Calculated properties

Formula & Symmetry & System & Method & Remark & ΔEf [eV atom⁻¹] & experimental value \\
\hline
In2AlSb2As & Imm2, #44 & - & MACE-MPA-0 (machine-learned potential) & - & -0.2 & - \\
LiAuSb & P-43m, #215 & - & LDA & doubtful: it includes the strain energy of another functional's geometry & -0.2 & - \\
CaPd2As2 & I4/mmm, #139 & - & revTPSS & doubtful: it includes the strain energy of another functional's geometry & -0.7 & - \\
ordered VS1.5Se0.5 & P-6m2, #187 & P-6m2 ordered phase, 15% dissimilar pairs & LDA & doubtful: it includes the strain energy of another functional's geometry & -1.0 & - \\
PbMgF4 & Pmn21, #31 & - & WC & doubtful: it includes the strain energy of another functional's geometry & -2.8 & - \\
ordered Hf0.5Ti0.5VO4 & Cm, #8 & - & PBEsol & - & -2.8 & - \\
ordered Cd0.5Mg0.5F2 & Cmmm, #65 & - & PBEsol & - & -2.8 & - \\
CrCoB8 & C2/m, #12 & - & PBE & - & -0.1 & - \\
Ti2ZrVSi4 & Pmmm, #47 & - & r²SCAN & - & -0.4 & - \\
BaSrSn & Imm2, #44 & - & MACE-MPA-0 (machine-learned potential) & - & -0.5 & - \\
RuRhAg2 & P4/mmm, #123 & - & r²SCAN & doubtful: it includes the strain energy of another functional's geometry & 0.7 & - \\
AuGaGeSe4 & I-4, #82 & - & PBE & - & -0.3 & - \\
wurtzite SiC & - & wurtzite-type initial configuration & MS2 & doubtful: it includes the strain energy of another functional's geometry & -0.3 & SiC (F-43m): formation enthalpy -73.1 kJ/mol (give or take 0.033, at 298 K) \\
NaZn2Ta3O10 & P4/mmm, #123 & - & r²SCAN & - & -2.3 & - \\
HfSiO4 & F-43m, #216 & - & PBE & - & -3.0 & HfSiO4 (hafnon (zircon structure), I41/amd): formation enthalpy -2050.6 kJ/mol (298 K, drop solution calorimetry) \\
Sn2GeSi3N8 & Pm & - & LDA & doubtful: it includes the strain energy of another functional's geometry & -0.7 & - \\
ordered Zr0.5Ti0.5MoSi2 & Pmm2, #25 & - & optB88-vdW & - & -0.2 & - \\
ordered Sn0.25Ge0.75Se0.5Te0.5 & C2/m, #12 & - & LDA & doubtful: it includes the strain energy of another functional's geometry & -0.2 & - \\
IrBi2 & P21/c, #14 & - & PET-OMat-S+D3(BJ) (machine-learned potential) & - & 0.0 & - \\
CdCoO2 & Pmc21, #26 & FM & PBE & doubtful: it includes the strain energy of another functional's geometry & -0.8 & - \\
AlB2-type TiB2 & P6/mmm & - & LDA & - & -1.1 & formation enthalpy -72 kcal/mol (298 K) \\
Zr2Ta3C5 & R-3m, #166 & - & PBEsol & - & -0.8 & - \\
Ta2Si & P-3m1 & - & r²SCAN & doubtful: it includes the strain energy of another functional's geometry & 0.0 & Ta2Si (I4/mcm): formation enthalpy -30 kcal/mol (298 K) \\
HfWO5 & Pmn21, #31 & - & WC & doubtful: it includes the strain energy of another functional's geometry & -2.8 & - \\